Simulation summary

Calculations on cubic SnNiCo in No. 216 with WC (remark: not the ground state) yield a volume of 15.4 Å³ per atom. Measurements on SnNiCo (P63/mmc) find a volume of 12.76 Å³/atom (diffraction).